Simulation summary

PBE run on PbNb2O6 [R3], -0.5% biaxial strain in the (0001) plane finished: atomic volume = 14 Å³ per atom [observed: unstrained PbNb2O6 (R3m): volume = 13.62 Å³/atom (diffraction)]
GFN1-xTB (tight binding) run on alpha-Ti finished: atomic volume = 18 Å³ per atom [observed: volume = 17.64 Å³/atom (diffraction)]
PET-OMat-S (machine-learned potential) run on TaN [No. 194] finished: atomic volume = 11 Å³ per atom [observed: TaN (P6/mmm): volume = 11.28 Å³/atom (diffraction)]
MACE-MPA-0 (machine-learned potential) run on ordered Zr0.75Ti0.25O2 [No. 21], under biaxial strain of -0.75% in the (100) plane finished: atomic volume = 14 Å³ per atom
r²SCAN run on SnO2 [No. 181] finished: atomic volume = 23 Å³ per atom [observed: SnO2 (P42/mnm): volume = 11.92 Å³/atom (diffraction)]
PBE run on rhombohedral GeTe finished: atomic volume = 28 Å³ per atom [observed: GeTe (Fm-3m): volume = 27.16 Å³/atom (diffraction)]
SCAN run on ordered In0.125Ga0.125Al0.75N [No. 12] finished: atomic volume = 9 Å³ per atom
PBEsol run on LaBi [No. 225] finished: atomic volume = 35 Å³ per atom
PBE run on CsAuBr3 [No. 12] finished: atomic volume = 37 Å³ per atom
PBEsol run on Au2CuSn3 [P63/mcm] finished: atomic volume = 21 Å³ per atom
SevenNet-0 (machine-learned potential) run on NbWV2O8 [No. 35] (remark: doubtful: it relaxed to a cell whose proportions differ from the given one's by over 8%) finished: atomic volume = 12 Å³ per atom
PBEsol run on Na2CO3 [No. 12] finished: atomic volume = 11 Å³ per atom [observed: volume = 11.52 Å³/atom (diffraction)]
PBEsol run on TiWCP [R3m], +2.4% biaxial strain in the (10-10) plane finished: atomic volume = 13 Å³ per atom
PBE run on ordered In0.5Ga0.5As0.25P0.75 [No. 160] finished: atomic volume = 24 Å³ per atom
PBE+D3(BJ) run on GaSbI [No. 164] finished: atomic volume = 29 Å³ per atom
MACE-MPA-0+D3(BJ) (machine-learned potential) run on InGa2AsSb2 [No. 8], under uniaxial strain of +1.6% in the [100] direction finished: atomic volume = 29 Å³ per atom
PBE run on CoAg [P-6m2] finished: atomic volume = 15 Å³ per atom
PET-OMAD-S (machine-learned potential) run on ordered HfW0.5Mo0.5N2 [No. 12] finished: atomic volume = 11 Å³ per atom
LDA run on La2RuTiO6 [Fm-3m] finished: atomic volume = 12 Å³ per atom
revTPSS run on CsCl-type RuAl, under biaxial strain of -2.4% in the (001) plane finished: atomic volume = 13 Å³ per atom [observed: unstrained RuAl (Pm-3m): volume = 13.39 Å³/atom (diffraction)]
PBE run on NaTlZn2F6 [No. 25], under 7.5 GPa finished: atomic volume = 13 Å³ per atom
PBE+U run on Rb2V2Al2O7 [No. 1] finished: atomic volume = 20 Å³ per atom
PET-OMat-S (machine-learned potential) run on Sm3InN [Pm-3m], +0.75% uniaxial strain along [001] finished: atomic volume = 24 Å³ per atom [observed: unstrained Sm3InN (Pm-3m): volume = 23.64 Å³/atom (diffraction)]
PET-MAD-S 1.6 (machine-learned potential) run on NbSiC2 [P3m1] finished: atomic volume = 12 Å³ per atom
PBE run on ordered AlAs0.5Sb0.5 [No. 156] finished: atomic volume = 27 Å³ per atom
PBEsol run on SnSi5Ge6 [No. 156], under biaxial strain of +3% in the (0001) plane finished: atomic volume = 23 Å³ per atom
r²SCAN run on Ta2W3Ge2Si8 [No. 42], under biaxial strain of +2% in the (001) plane finished: atomic volume = 15 Å³ per atom
PBEsol run on WMo6 [No. 148], under biaxial strain of -2% in the (0001) plane finished: atomic volume = 15 Å³ per atom
PET-MAD-S 1.6 (machine-learned potential) run on In5P4As [R3m] finished: atomic volume = 26 Å³ per atom
MACE-MPA-0 (machine-learned potential) run on In2NP [No. 156], under uniaxial strain of +1.6% in the [1-100] direction finished: atomic volume = 21 Å³ per atom
MACE-MPA-0 (machine-learned potential) run on BeSiCO [No. 6] finished: atomic volume = 9 Å³ per atom
PBE+U run on BaSr2Cr6O12 [P-6] finished: atomic volume = 12 Å³ per atom